Calculated properties

Compound & Symmetry & System & Theory & Cell volume per atom [Å³ per atom] & experimental value \\
\hline
ZnP2O6 & Cc & -1% uniaxial strain along [100] & CHGNet 0.3.0 (machine-learned potential) & 14.0 & unstrained ZnP2O6 (Cc): volume 13.17 Å³/atom (293 K, diffraction) \\
Pd$_2$In$_3$ & P$\bar{3}$m1 & - & DFT-PBEsol & 19.6 & - \\
In3GaSbBi3 & Pmm2 & +0.5% uniaxial strain along [100] & PET-OMat-S (machine-learned potential) & 29.9 & - \\
Ca3AsSb & Pmm2 & -1% biaxial strain in the (001) plane & vdW-DF-cx & 35.0 & - \\
K3CdFe2F9 & P4/mmm & - & PBE+U & 15.8 & - \\
KSrHfBiO6 & F-43m & -1.5% biaxial strain in the (111) plane & PET-OMat-S+D3(BJ) (machine-learned potential) & 14.1 & - \\
MoReS4 & P-6m2 & at 1 GPa & rev-vdW-DF2 & 17.3 & - \\
LaNiZn2 & Cmmm & +1.2% uniaxial strain along [010] & MACE-MPA-0 (machine-learned potential) & 20.0 & - \\
CaO & - & - & revPBE+D3(BJ) & 13.6 & volume 13.92 Å³/atom (298 K, diffraction) \\
Ga$_4$Al$_2$PAs$_5$ & Cm & -1.5% biaxial strain parallel to (100) & DFT-PBEsol & 21.8 & - \\
MnTe & Cmcm & - & DFT-PBEsol & 21.3 & MnTe (P63/mmc): volume 26.62 Å³/atom (diffraction) \\
HfZrSnS$_6$ & P3m1 & +1% biaxial strain parallel to (0001) & PET-OMAD-S+D3(BJ) (machine-learned potential) & 20.9 & - \\